Calculated properties

- hexagonal Mg2ScZn6 in P6/mmm: BEEF-vdW computed band gap 0.0 eV
- cubic Ta2MoPt in Fm-3m: DFT-r2SCAN computed band gap 0.0 eV
- rhombohedral ordered In0.5Al0.5Sb in R3m: GLLB-SC computed band gap 1.0 eV
- palmierite-type Sr3V2O8: DFT-PBEsol computed band gap 3.7 eV; vs experiment: band gap = 3.45 eV (powder, 295 K, UV-visible diffuse reflectance)
- tetragonal TiRh2Al3 in P4/mmm, ε_biax = -0.75% in the (001) plane: DFT-PBEsol computed band gap 0.0 eV
- monoclinic Pb2Ti3O8 in C2/m: MVS computed band gap 2.1 eV
- cubic TaIrSn in F-43m: GW (G₀W₀@PBEsol) computed band gap 1.3 eV; vs experiment: optical gap = 2.4 eV (diffuse reflectance)
- FeB-type TiSi, ε_biax = -1% in the (001) plane: LAK computed band gap 0.0 eV; vs experiment: unstrained TiSi (Pnma): band gap = 0 eV (metallic, no gap)